Computed values

Ta₄Si₂CN [P-3m1, no. 164] by vdW-DF3-opt1 (remark: doubtful: it includes the strain energy of another functional's geometry) → formation energy from the elements -0.65 eV/atom
TiRhCuGa [F-43m], +1.2% biaxial strain in the (111) plane by r²SCAN → frequency of the lowest Γ-point optical mode (negative values denote imaginary frequencies) 103.3 1/cm
LaLuCu₂O₂Se₂ [P4mm, no. 99] by PBEsol+U → calculated minimum direct band gap 1.555 eV
C2H6Zn [P21/c] by PET-OMat-S+D3(BJ) (machine-learned potential) → frequency of the lowest Γ-point optical mode (negative values denote imaginary frequencies) 62.59 1/cm
ScPt₂Ga₄ intermetallic [R-3m, no. 166] by HSE → formation energy from the elements -0.88 eV/atom
CdGa4Bi4Se [R3m] by PET-OMAD-S (machine-learned potential) (remark: without LO-TO splitting) → top zone-centre optical mode 221 1/cm
stannite-type Cu₂HgSnSe₄ by HSE → calculated band gap E_g 0.34 eV; vs observed: band gap 0.17 eV (tetragonal)
BaMgC₄ (barium magnesium carbide) [Cmmm, no. 65], on the lattice of CaMgC4 by HSE → calculated minimum direct band gap 2.312 eV
BaPdInZn₂ intermetallic [I4mm, no. 107] by SevenNet-l3i5 (machine-learned potential) (remark: without LO-TO splitting) → top zone-centre optical mode 170 1/cm
PtS2 [P63mc], +0.8% biaxial strain in the (0001) plane by PET-OMAD-S+D3(BJ) (machine-learned potential) (remark: doubtful: it relaxed to a cell whose proportions differ from the given one's by over 8%) → cell volume per atom 17.4 A^3/atom; vs observed: unstrained PtS2 (P-3m1): volume 18.26 Å³/atom (diffraction)
SnGe₃RuP₄ [P1, no. 1] by PET-MAD-S 1.6 (machine-learned potential) → formation energy from the elements -0.23 eV/atom
Hg3As2Cl2 [P-1] by r²SCAN+D3(BJ)-ATM+SOC → directionally averaged hole effective mass (harmonic mean) 0.320 m_0
hexagonal CaH₂, started as P63/mmc by GGA-PBEsol → B_0 53 GPa
Ti2CSi [Pmc21] by PET-MAD-S 1.6 (machine-learned potential) → formation energy from the elements -0.54 eV/atom
Zr4NiRu [I422] by GGA-PBEsol → elastic constant C33 151.1 GPa, elastic constant C44 11.79 GPa, Hill-averaged Poisson ratio 0.430, speed of sound (longitudinal, polycrystalline) 4.411 km/s, polycrystalline transverse sound velocity 1.547 km/s, θ_D from elastic constants 197.8 K
RbAlSe2 [I4/mcm] by GGA-PBEsol → B_0 25 GPa